First-principles data

Compound; Space group; System; Method; Remark; Cell volume per atom [A^3/atom]; experimental value
tetragonal MnPd; P4/mmm; at 12 GPa; HSE06; not the ground state; 14.3; MnPd (P4/mmm) at ambient pressure: volume 14.84 Å³/atom (diffraction)